formula & symmetry & theory & result & experiment \\
\hline
TiVO2 & R-3m & PBE & net magnetization 0.29 μB/atom & - \\
PbCu$_{2}$O$_{4}$ & I4$_{1}$/a & a test of r²SCAN's magnetic order (no splitting calculated) & average altermagnetic splitting ⟨ΔE⟩ from HSE06 0.000 eV & - \\
YMn3O5 & P21/m & r2SCAN & net magnetization 0.00 μB/atom & - \\
Zn$_{2}$P$_{2}$S$_{6}$ & C2 & HSE06 & computed E$_{g}$^dir 3.52 eV & - \\
GdIn & P4/mmm & r2SCAN & average volume per atom 26.9 Å3/atom & volume = 26.70 Å³/atom (diffraction) \\
YAgTe$_{2}$ & R-3m & HSEsol & computed bandgap energy 1.40 eV & - \\
Tl$_{3}$AsSe$_{3}$ & R3m & r²SCAN+rVV10 & crystal density 7.63 g/cc; ΔE vs. competing phases -24 meV/atom; E$_{coh}$ 2.97 eV per atom & density = 7.7 g/cm³ \\
Sr$_{2}$As$_{2}$Te & I4/mmm & PBE & average volume per atom 29.2 Å3/atom & - \\
NbAu$_{5}$Ga$_{2}$ & Pbam & r2SCAN & average volume per atom 18.2 Å3/atom & - \\
Ba$_{3}$HgTa$_{2}$O$_{9}$ & P-3c1 & r²SCANh & net magnetization 0.00 μB/atom & - \\
LiAlTe$_{2}$ & Pna2$_{1}$ & r²SCAN+rVV10 & average volume per atom 29.8 Å3/atom & - \\
MgMo$_{2}$O$_{7}$ & C2 & HSE06 & computed bandgap energy 5.68 eV & - \\
Gd3NCl6 & C2/m & r²SCAN+rVV10 & formation enthalpy -2.47 eV per atom & - \\
LiFeIO6 & P312 & r2SCAN & largest local moment 1.64 μ_B & - \\
PbCu$_{2}$O$_{3}$ & C2/c & r2SCAN & average volume per atom 13.6 Å3/atom & - \\
GaTi$_{2}$TaO$_{8}$ & Pmmm & HSE06 & computed E$_{g}$^dir 2.89 eV & - \\
Tl$_{7}$Fe$_{2}$O$_{2}$Cl$_{8}$ & Immm & r2SCAN & largest local moment 3.51 μ_B; magnetization 0.00 T; spin polarization ratio at the Fermi energy (absolute value) 0.0 %; energy advantage of parallel spin alignment over the best alternative arrangement -100 meV per magnetic atom & - \\
Cs$_{4}$SrBi$_{2}$ & P4$_{2}$/mcm & r²SCAN+rVV10 & formation enthalpy -0.69 eV per atom & - \\
B1 LaN & - & BEEF-vdW & crystal density 6.72 g/cc & density = 6.9 g/cm³ (X-ray density) \\
W$_{6}$CoP$_{2}$ & P-4m2 & r2SCAN & net magnetization 0.00 μB/atom & - \\
La$_{2}$CH$_{2}$ & Pnma & r²SCAN+rVV10 & computed bandgap energy 0.00 eV & - \\
beta-PtI2 & P21/c & HSE06 & computed bandgap energy 1.99 eV & - \\
Pb$_{3}$(IO$_{3}$)$_{2}$F$_{4}$ & C2/m & r²SCAN+rVV10 & crystal density 6.64 g/cc; ΔE vs. competing phases 58 meV/atom; E$_{coh}$ 3.57 eV per atom & - \\
CuSnF7 & Imma & r2SCAN & largest local moment 1.19 μ_B; magnetization 0.00 T; energy advantage of parallel spin alignment over the best alternative arrangement -69 meV per magnetic atom & - \\